Computed values

Compound & Symmetry & Case & Functional & Result & lab value \\
\hline
L10 FePt & - & neutral interstitial B (B$_{\mathrm{i}}$), +1.6% biaxial (001) strain, 32-atom supercell, Fe-rich conditions & SevenNet-0 (machine-learned potential) & formation energy 0.00 eV & - \\
ZnBi & Pbca & (010) surface plane, 7.9 Å thick & GGA-PBEsol & conduction band minimum below the vacuum level 4.14 eV & - \\
BiSb$_3$SeTe$_5$ & Cm & neutral Sb self-interstitial (Sb$_{\mathrm{i}}$), supercell size: 30 atoms & PBE+D3(BJ) & maximum host-atom displacement Δr$_{max}$ 0.868 Å & - \\
bcc Fe & Im$\bar{3}$m & (001) surface plane, 18.5 Å thick & GGA-PBE & net magnetic moment μ 2.38 μ_B/atom & - \\
rock-salt YSb & Fm-3m & - & MACE-MPA-0 (machine-learned potential) & volume 30.1 Å^3/atom & volume = 29.28 Å³/atom (diffraction) \\
TiPdSi$_2$ & P2$_1$/m & (010) surface plane, 5.3 Å thick & GGA-PBEsol & average nearest-neighbour interatomic distance 2.425 Å; distance between the top and bottom atomic planes of the slab 3.966 Å; minimum interatomic distance 2.365 Å & - \\
PbCdSSe & P3m1 & (11$\bar{2}$0) surface plane, 8.1 Å thick & r²SCAN & IP 5.59 eV & - \\
CoNi$_4$Si$_{10}$ & C2/m & (100) surface plane, 11.0 Å thick & GGA-PBE & average nearest-neighbour interatomic distance 2.309 Å; distance between the top and bottom atomic planes of the slab 9.833 Å; minimum interatomic distance 2.268 Å & - \\
W2Se3S & Cm & sheet, 1 layer & LDA & theoretical minimum direct energy gap 1.645 eV & - \\
CoNiSi & Pmn2$_1$ & - & PET-OMat-S (machine-learned potential) & volume 10.8 Å^3/atom & - \\
NaAlSi & P4/nmm & substitutional Ga impurity at the Al site (Ga$_{\mathrm{Al}}$), 1-in-8 doping, with +0.75% equibiaxial strain parallel to (001) & GGA-PBEsol & substitution energy 0.20 eV & - \\
Cr$_3$AlO$_4$Cl$_4$ & Amm2 & ultrathin sheet, 1-layer & rev-vdW-DF2 & cleavage energy 0.22 J m⁻² & - \\